Calculated properties

DFT-PBEsol run on Mn2FeGa, (110)-oriented film, about 8 Å thick, with Al for the outermost Ga (remark: doubtful: the cells may be in different spin or electronic states, so their differences needn't come from the stated change) finished: net magnetic moment μ = 0.49 μB per atom
DFT (r2SCAN) run on CoNi2B in P1, no. 1 (remark: doubtful: the cells may differ in a second way, such as a distortion that only some of them made, so their differences needn't come from the stated change) finished: formation energy per atom = -0.15 eV atom⁻¹
DFT (LDA) run on Cs2PbCl2At2 in I4/mmm, (100) surface, 11.3 Å film (remark: doubtful: it includes the strain energy of another functional's geometry) finished: surface energy per unit area = 0.18 J/m2
PET-OMat-S (machine-learned potential) run on Mn2AlSi in P4/mmm finished: formation energy per atom = -0.35 eV atom⁻¹
r2SCAN+D4 run on BeHg4Te5 in Cm, no. 8, (010) face, 4.5 Å film finished: ionization potential = 5.30 eV
v2-sregTM run on Ge4Si5C3 in P3m1, no. 156, neutral antisite germanium on the carbon sublattice (site 2 of 3), 36-atom cell finished: density of states N(E) averaged over approximately E_F ± 0.4 eV = 0.153 states/eV per atom
PET-OMAD-S (machine-learned potential) run on Zr4InTe8 in R-3m, no. 166, neutral antisite indium on the tellurium sublattice (3-fold site), 26-atom cell, from the pure elements finished: formation energy = 2.49 eV
GAM run on La4Y4SnGe3O2 in Amm2, no. 38 (remark: doubtful: it includes the strain energy of another functional's geometry) finished: ΔH_mix relative to La2Y2Sn2O (I4/mmm) and La2Y2Ge2O (I4/mmm) = 7.132 meV atom⁻¹
r2SCAN+D3(BJ) run on CsCO3 in R-3c, (11-20) surface, 8.9 Å film finished: surface energy per unit area = 0.20 J/m2
hybrid DFT (HSE06) run on LaScSe2, (11-20)-oriented film, about 12 Å thick (on the ordered crystal's own axes), with Y for the outermost La finished: computed energy gap = 0.00 eV
r2SCAN+D3(BJ)-ATM+SOC run on W in Im-3m, no. 229, lanthanum at a substitutional site, 1 in 32 finished: density of states N(E) averaged over approximately E_F ± 0.4 eV = 0.421 states/eV per atom
DFT-PBEsol run on Mg3PtAu2 in P4/mmm (remark: without LO-TO splitting) finished: highest-frequency Γ mode without LO–TO splitting = 298 cm^-1
DFT-PBEsol run on BaMgAu2Al2 in P-3m1, no. 164, (11-20) face, 9.0 Å film finished: computed energy gap = 0.00 eV
optPBE-vdW run on La4SnSbSe2 in P2/m, no. 10, neutral lanthanum vacancy (next to 1 Sb, 3 Se and 2 Sn), 32-atom cell finished: density of states N(E) averaged over approximately E_F ± 0.4 eV = 0.425 states/eV per atom
PBEsol+DMFT run on NiCr2Te4 in I41/amd, no. 141, substitutional magnesium on the chromium site, 1 in 8 finished: largest long-lived d-shell local moment in the paramagnetic state = 3.202 μ_B, largest instantaneous d-shell moment m_inst = 3.449 μ_B
r2SCAN+D3(BJ) run on 3R-MoS2 in R3m, I substituting for S (site 2 of 2), 1 in 32 finished: lattice parameter a = 3.182 Å, lattice parameter c = 18.75 Å, average distance from the dopant site to its 3 nearest neighbors = 2.774 Å, change in average atomic volume = 2.358 %
hybrid DFT (HSE06) run on rock-salt ScS in Fm-3m, no. 225, substitutional germanium on the scandium site, 1 in 16 finished: substitutional energy = 4.28 eV
LDA (VWN) run on MgZnPt3Si in R3m finished: density of states N(E) averaged over approximately E_F ± 0.4 eV = 0.254 states/eV per atom
rVV10 run on MgI2 in R-3m, no. 166 finished: mean atomic volume = 34.7 Å³/atom; vs observed: MgI2 (P-3m1): volume 34.18 Å³/atom (150 K, diffraction)
DFT (r2SCAN) run on Fe2CuAl3 in P4/mmm, no. 123 finished: net magnetic moment μ = 0.50 μB per atom
HSE12s+SOC run on Zr4AuAs in P4/mcc, no. 124, (101) face, 6.3 Å film finished: density of states N(E) averaged over approximately E_F ± 0.2 eV = 0.891 states/eV per atom
M06-HF run on MgCd5STe5 in P3m1, no. 156, neutral antisite sulfur on the tellurium sublattice (site 3 of 5), 36-atom cell finished: computed widest DOS gap near the Fermi level E_F = 6.222 eV, computed highest occupied to lowest unoccupied eigenvalue gap = 6.222 eV
WC run on Y2RuCoSi2 in P-4m2, no. 115 finished: density of states N(E) averaged over approximately E_F ± 0.4 eV = 0.600 states/eV per atom
DFT-PBEsol run on AlIn3PAsSb2 in Amm2 finished: mean atomic volume = 29.1 Å³/atom
DFT (r2SCAN) run on Zn4S3Se in P63mc, no. 186, substitutional arsenic on the selenium site, 1 in 6 finished: lattice parameter a = 3.847 Å, lattice parameter c = 25.36 Å, average distance from the dopant site to its 4 nearest neighbors = 2.386 Å, change in average atomic volume = -0.108 %
PBEsol+SOC run on NbAu2 in I4/mmm, no. 139, neutral antisite gold on the niobium sublattice, 27-atom cell finished: density of states N(E) averaged over approximately E_F ± 0.4 eV = 0.663 states/eV per atom
hybrid DFT (HSE06) run on Zn2CrAl3O8 in R-3m, no. 166, neutral antisite zinc on the aluminum sublattice, 28-atom cell finished: computed widest DOS gap near the Fermi level E_F = 3.503 eV, computed highest occupied to lowest unoccupied eigenvalue gap = 0.000 eV, net spin magnetic moment per cell = 5 μ_B, maximum atom-resolved spin moment = 2.344 μ_B
DFT-PBEsol run on ZrTi2V3C6 in C2/m, no. 12, substitutional molybdenum on the titanium site, 1 in 4 (remark: doubtful: it relaxed to a cell whose proportions differ from the given one's by over 8%) finished: substitutional energy = 1.72 eV
DFT (LDA) run on ZrOTe in P4/nmm, Se substituting for Te, 1 in 8 (remark: doubtful: it includes the strain energy of another functional's geometry) finished: substitutional energy = -0.71 eV
PET-OMAD-S (machine-learned potential) run on Hf2CS in R3m, no. 160 finished: isotropic shear modulus μ (Hill approximation) = 114.0 GPa, Young's modulus E in the Hill approximation = 279.2 GPa, stiffness matrix element C11 = 297.5 GPa, stiffness matrix element C12 = 87.04 GPa, stiffness matrix element C13 = 108.6 GPa, stiffness matrix element C33 = 323.7 GPa
hybrid DFT (HSE06) run on CoNiCu2 in R-3m, no. 166, (11-20) face, 6.2 Å film (remark: doubtful: the cells may be in different spin or electronic states, so their differences needn't come from the stated change) finished: density of states N(E) averaged over approximately E_F ± 0.2 eV = 0.217 states/eV per atom, electron spin polarization in an energy window around E_F = 4.23 %, maximum atom-resolved spin moment = 2.090 μ_B
DFT-PBEsol run on Sc2PdAg in Fm-3m finished: formation energy per atom = -0.59 eV atom⁻¹